Computed values

GW (G0W0@HSE06) run on SrCa2PbTeSe3 (Pm) finished: calculated minimum direct band gap = 3.388 eV
LDA run on ordered Ge0.25Si0.75 (Pmm2) finished: calculated band gap Eg = 0.2 eV
rev-vdW-DF2 run on Hf2ZrS4Se2 (Cm) finished: heat of formation = -1.7 eV per atom
GGA-PBEsol run on Mg2Cd2Se3S (Imm2) (remark: doubtful: the gap is so narrow that the bands may be inverted) finished: hole effective mass mh* harmonically averaged over directions = 0.395 m₀
GGA-PBEsol run on ZnS (P3m1), +1.6% biaxial strain in the (0001) plane finished: ε(0) = 9 [lab value: unstrained ZnS (F-43m): static permittivity 8.9 (300 K, oscillator fit to infrared reflectivity)]
LDA run on Cu3PS4 (Pmn21) finished: mean atomic volume = 16 A^3/atom [lab value: volume 17.52 Å³/atom (diffraction)]
evGW0@PBEsol run on NaIn2GaCl4 (P2/m) finished: calculated band gap Eg = 2.3 eV
HSE12s run on CuSnPTe (R3m) finished: mean atomic volume = 26 A^3/atom
GGA-PBEsol run on NiAgBi4 (P4/mmm) finished: calculated band gap Eg = 0.0 eV
HSE run on ordered K3AuI0.5Br1.5 (C2) finished: calculated minimum direct band gap = 3.948 eV
GGA-PBEsol run on Li2CdSnS4 (I-42m), under biaxial strain of +3% in the (001) plane finished: mean atomic volume = 22 A^3/atom [lab value: unstrained Li2CdSnS4 (Pmn21): volume 22.48 Å³/atom (296 K, diffraction)]
r²SCAN run on MnP-type nickel monosilicide (Pnma), ε = +2% along [100], all other strain components zero finished: mean density of states in a window of roughly ±0.2 eV centred on EF = 0.240 states/eV per atom, ΔE vs. the undeformed cell = 4.513 meV/atom, longitudinal stress in uniaxial tension (+) or compression (−) = 6.062 GPa
r²SCAN run on In2LuAlSe5S (P1) finished: orientationally averaged electronic relative permittivity εr,∞ = 8.598, directionally averaged long-wavelength refractive index = 2.932
GGA-PBEsol run on PbSi4C5 (I-4) finished: directionally averaged long-wavelength refractive index = 2.938, double refraction (ne − no) = 0.020
GGA-PBEsol run on AgCuCdSiSe4 (I-4), +1.2% [110] uniaxial strain finished: lowest optical phonon frequency at Γ (imaginary shown as negative) = 31.86 cm⁻¹
GGA-PBEsol run on Hf2ZrS6 (Cm) finished: CBM effective mass = 0.53 m₀